GaAl5P3Sb3 in Pmm2 by GGA-PBEsol → ΔE_f -0.29 eV per atom
VNiGa in P-6m2 by GGA-PBEsol → ΔE_f -0.25 eV per atom
Au3Cu in I4/mmm by r²SCAN → ΔE_f -0.02 eV per atom; vs experimental value: Au3Cu (phase not stated): formation enthalpy -16.1 kJ/mol (298 K)
NaLiRu2O4 in Fdd2 by MACE-MPA-0 (machine-learned potential) → ΔE_f -1.15 eV per atom
Ti2Ta in P6/mmm by r²SCAN+SOC (remark: doubtful: it includes the strain energy of another functional's geometry) → ΔE_f 0.06 eV per atom
AgCu2Zn3 in P4/mmm by GGA-PBEsol → ΔE_f -0.09 eV per atom
Ti2Cr2C3 in C2/m by OFR2 (remark: doubtful: it includes the strain energy of another functional's geometry) → ΔE_f -0.61 eV per atom
NiTaO4 in I4_1md by r²SCAN+rVV10 (remark: doubtful: it includes the strain energy of another functional's geometry) → ΔE_f -2.24 eV per atom
Mg2CdZnO4 in Cm by LDA (remark: doubtful: it includes the strain energy of another functional's geometry) → ΔE_f -2.19 eV per atom
CoCu6Al in R-3m by GGA-PBEsol → ΔE_f 0.02 eV per atom
NaLiMnBr4 in I-4 by PET-OMat-S (machine-learned potential) → ΔE_f -1.36 eV per atom
Fe13Co3 in P4/mmm by GGA-PBEsol → ΔE_f -0.01 eV per atom
Sc2C3N6 in R32 by PET-OMAD-S (machine-learned potential) → ΔE_f -0.77 eV per atom
Cs2PdH6 in Fm-3m by SCAN+rVV10 → ΔE_f -0.33 eV per atom
Zr5TiNbBi in Amm2 by GGA-PBEsol → ΔE_f -0.07 eV per atom
Cs2CaI4 in I4/mmm by r²SCAN+D3(BJ) → ΔE_f -2.04 eV per atom
PtAu5Ag4 in P4/mmm by HSE06 (remark: doubtful: it includes the strain energy of another functional's geometry) → ΔE_f -0.04 eV per atom
PtCu3 in P63/mmc by BLYP (remark: doubtful: it includes the strain energy of another functional's geometry) → ΔE_f -0.07 eV per atom; vs experimental value: PtCu3 (Pm-3m): formation enthalpy -43.2 kJ/mol
BiAsTe3 in P21/m by HSE06 (remark: doubtful: it includes the strain energy of another functional's geometry) → ΔE_f -0.07 eV per atom
InPd2SnBi in C2/m by LDA (remark: doubtful: it includes the strain energy of another functional's geometry) → ΔE_f -0.36 eV per atom
Ni2AuSn4 in R-3m by r²SCAN+rVV10 → ΔE_f -0.21 eV per atom
Cu4Al3GaSe2Te6 in P1 by GGA-PBEsol → ΔE_f -0.31 eV per atom
NaSmSe2 in R-3m by GAM (remark: doubtful: it includes the strain energy of another functional's geometry) → ΔE_f -1.01 eV per atom
Sc3Au2AlZn3 in Cm by optB86b-vdW (remark: doubtful: it includes the strain energy of another functional's geometry) → ΔE_f -0.59 eV per atom
Sn4GeSSe9 in Cm by PET-MAD-S 1.6+D3(BJ) (machine-learned potential) → ΔE_f -0.39 eV per atom
CsRbLa2O4 in P-6m2 by SevenNet-l3i5 (machine-learned potential) → ΔE_f -2.61 eV per atom
Sr2GaNbO6 in I4/m by MACE-MPA-0 (machine-learned potential) → ΔE_f -2.80 eV per atom
Y3Mn2Ge7 in Cmmm by MACE-MPA-0 (machine-learned potential) → ΔE_f -0.51 eV per atom
Cd3Al2GaBi3Te3 in Cm by GGA-PBEsol → ΔE_f -0.14 eV per atom
K2O6ICl in Pm by GGA-PBEsol (remark: doubtful) → ΔE_f -0.96 eV per atom
HfZrTaTe6 in Cm by HSE06+D3(BJ) → ΔE_f -0.80 eV per atom
K4Pt2Te3Se in Cm by GGA-PBEsol → ΔE_f -0.80 eV per atom